MgCr3(SO4)3(SeO4)3 (No. 1) was studied in HSE06, where its calculated least direct gap equals 1.50 eV.
TiZn6 (No. 166) was studied in r²SCAN, where its elastic constant (C11) equals 187 GPa, its elastic constant (C12) equals 58.2 GPa, its elastic constant (C13) equals 48.2 GPa, its elastic constant (C33) equals 168 GPa, its elastic constant (C44) equals 26.3 GPa and its elastic constant (C14) equals -8.0 GPa.
Within r2SCAN+rVV10 shifted to the HSE06 gap, C3H12F3N (No. 62) is found to have an onset of direct absorption at 1 per μm of 9.77 eV, a calculated onset above band gap of 0.30 eV, an onset of direct absorption at 10 per μm of 10.15 eV, a direct absorption at 589 nm of 0.00 per μm and an efficiency of an ideal solar cell 0.5 μm thick by direct absorption of 0.0 %.
Within r²SCAN, Ba2Sr2Pt (No. 123) is found to have a formation energy of -0.44 eV/atom.
Ba3PBr2 (Fddd) was studied in r2SCAN+rVV10, where its nearest neighbours (Ba–P) equals 3.14 Å and its nearest neighbours (Ba–Br) equals 3.30 Å.
La2PdO2 (No. 139) was studied in r²SCAN, where its mean Bader basin volume (La) equals 20.6 Å³, its mean Bader basin volume (Pd) equals 35.5 Å³ and its mean Bader basin volume (O) equals 13.3 Å³.
C8H24Br3N4O4Pd (No. 5) was studied in r2SCAN+rVV10, where its volume equals 9.3 Å³/atom. In experiments on it, the volume is 9.53 Å³/atom (273 K, diffraction).
La2Cu5Si3 (Ibam) was studied in r²SCAN, where its permittivity at 633 nm (ε1) equals -2.5 and its permittivity at 633 nm (ε2) equals 10.
Within r2SCAN shifted to the HSE06 gap, AgPdF3 (No. 11) is found to have a refractive index at 589 nm (at 45° from a) of 1.98, a refractive index at 589 nm (along b) of 2.14 and a refractive index at 589 nm (at 38° from c) of 2.20.
MoPd2Au (No. 123) was studied in r²SCAN, where its reflectance (450 nm) equals 60 %, its reflectance (550 nm) equals 57 %, its reflectance (633 nm) equals 56 % and its reflectance (650 nm) equals 57 %.
Within r2SCAN+U+rVV10, TlWH2Cl8 (No. 2) is found to have a sizes of spin moments (with spin-orbit coupling, W) of 0.61 μB and a net spin moment (with spin-orbit coupling) of 0.97 μB per formula unit.
Within r²SCAN, CaAu3Sb2 (No. 71) is found to have a unscreened plasma energy of free electrons of 3.37 eV, a least unscreened plasma energy over polarisations of 2.65 eV, a lowest plasmon of 11.77 eV, a plasmonic quality −ε1/ε2 at 633 nm of 0.26, a sunlight absorbed by an opaque piece of 39 % and a daylight through a 10 nm film of 20 %.
Cu2PtGa (No. 11) was studied in r²SCAN, where its width of hyperbolic range equals 0.00 eV and its mean interband ε2 from 800 to 2500 nm equals 41.
Within r2SCAN+rVV10 shifted to the HSE06 gap, C20H34N2NiO10 (No. 2) is found to have an onset of direct absorption at 1 per μm of 4.60 eV, a calculated onset above band gap of 0.73 eV, an onset of direct absorption at 10 per μm of 5.64 eV, a direct absorption at 589 nm of 0.00 per μm and an efficiency of an ideal solar cell 0.5 μm thick by direct absorption of 0.0 %.
BaCa2CoF8 (P2/m) was studied in r2SCAN+U, where its formation energy equals -3.67 eV/atom.
Within r²SCAN, La2Pd3InSi4 (No. 115) is found to have a volume of 19.2 Å³/atom.